Computed values

Q: What does mBJ give for In6N5As (#157)?
A: The calculated direct band gap is 0.526 eV.

Q: What does HSE06 give for MnTe (#36) (+1.6% uniaxial strain along [100])?
A: The cell volume per atom is 32.6 Å³ per atom.
In experiments on unstrained MnTe (P63/mmc), the volume is 25.70 Å³/atom (300 K, diffraction).

Q: What does r2SCAN give for Sr2SeTe (#166)?
A: The cell volume per atom is 34.2 Å³ per atom.

Q: What does HSE06 give for Cs5RbCl2Br4 (#12)?
A: The maximum phonon frequency at Γ (simulation cell) is 112.5 1/cm and the E_mix (ref. Cs3ClBr2 and Rb3ClBr2, both Immm) is 2.925 meV/atom.

Task: estimate the PBEsol result for LaInSi2 (#164) (-1.5% biaxial strain in the (11-20) plane) (remark: without LO-TO splitting).
Answer: highest Γ-point phonon frequency 321 1/cm

Q: What does MACE-MPA-0 (machine-learned potential) give for Cd3HgZnSTe4 (#8)?
A: The cell volume per atom is 33.1 Å³ per atom.

Q: What does PBEsol give for Hf2V2W3 (R-3m)?
A: The C33 is 296.9 GPa, the C44 is 57.34 GPa, the Poisson's ratio νH in the Hill approximation is 0.373, the longitudinal sound speed in the polycrystalline material is 4.387 km s⁻¹, the transverse sound velocity vt of the polycrystalline aggregate is 1.974 km s⁻¹ and the elastic Debye temperature θD is 262.5 K.

Task: estimate the HSE06 result for SrO2 (#63) (+2% biaxial strain in the (001) plane, other dimensions held).
Answer: calculated band gap 4.30 eV

Q: What does HSE06 give for Ta3Sc2Zn (#123)?
A: The calculated band gap is 0.00 eV.

Task: estimate the r2SCAN result for HfCuGe (#129).
Answer: formation energy from the elements -0.54 eV/atom

Task: estimate the HSE06 result for CoNi2Ga (#123) (-2% uniaxial strain along [001]) (remark: doubtful; without LO-TO splitting).
Answer: highest Γ-point phonon frequency 291 1/cm

Q: What does PBEsol give for half-Heusler ZrRuTe (+2.4% uniaxial strain along [111])?
A: The calculated band gap is 0.92 eV.